| crystal | symmetry | experiment | method | remark | E_form [eV/atom] |
|---|---|---|---|---|---|
| Fe5Pt3Ni4 | Pm | - | MACE-MPA-0 (machine-learned potential) | - | -0.1 |
| Y2Pt2AsSb | R3m | - | GGA-PBE | - | -1.2 |
| orthorhombic Cs4Si3Te3 | Fmm2 | - | PET-OMAD-S (machine-learned potential) | - | -0.4 |
| orthorhombic Ba2BiNbO6 | Pmm2 | - | GGA-PBEsol | - | -2.5 |
| tetragonal IrCuAl2 | P4/mmm | - | GGA-PBEsol | - | -0.6 |
| rhombohedral LaYAl2O6 | R32 | - | AM05 | doubtful: it includes the strain energy of another functional's geometry | -3.4 |
| hexagonal TiNbAlC | P-6m2 | - | GGA-PBE | doubtful: it includes the strain energy of another functional's geometry | -0.7 |
| trigonal BaGaSnH | P3m1 | - | MACE-MPA-0 (machine-learned potential) | - | -0.5 |
| rock-salt HfN | Fm-3m | formation enthalpy = -369.2 kJ/mol (298.15 K) | GGA-PBE | doubtful | -1.7 |
| rhombohedral KS3Cl | R3m | - | GGA-PBEsol | - | -0.4 |
| orthorhombic W2Se3Te | Pmn2_1 | - | MACE-MPA-0 (machine-learned potential) | doubtful: it includes the strain energy of another functional's geometry | -0.4 |
| monoclinic MgCdZn2S4 | Pm | - | PET-MAD-S 1.6 (machine-learned potential) | - | -1.1 |
| SiSe2 | Ibam | formation enthalpy = -180 kJ/mol (298 K, thermochemical tables) | r2SCAN+D3(BJ) | doubtful: it includes the strain energy of another functional's geometry | -0.5 |
| KNaNiF5 | C2/m | - | PBE+U | - | -2.5 |
| monoclinic Sn2Ge3Si3 | Pm | - | r2SCAN+rVV10 | doubtful: it includes the strain energy of another functional's geometry | 0.1 |
| MgCdZnO3 | P3m1 | - | PW91 | doubtful: it includes the strain energy of another functional's geometry | -1.7 |